DFT results

Calculations on perovskite TlMnF3 (+1.5% [001] uniaxial strain) with r²SCAN yield a maximum spin magnetic moment on a single atom of 4.578 Bohr magnetons, a strain energy of 0.784 meV/atom and a uniaxial stress (+ tensile, − compressive) of 1.302 GPa. In the lab, unstrained TlMnF3 (cubic perovskite, Pm-3m) shows an ordered moment of 4.9 μB (for Mn, 4.2 K, neutron diffraction).
Calculations on rock-salt GeS (Fm-3m) with DFT-LDA yield a mean atomic volume of 18.5 Å^3/atom. Experiment gives GeS (Pnma) a volume of 20.54 Å³/atom (diffraction).
With GGA-PBEsol, we obtain for Ga1 In1 S6 Sc2 (P-6m2) a mean atomic volume of 21.6 Å^3/atom.
Calculations on Ge1 Mo1 Si1 (I4mm) (biaxially strained by +3% in the (001) plane) with PET-OMAD-S (machine-learned potential) yield a strain energy of 29.78 meV/atom and a ⟨σ∥⟩ (tension positive) of 10.81 GPa.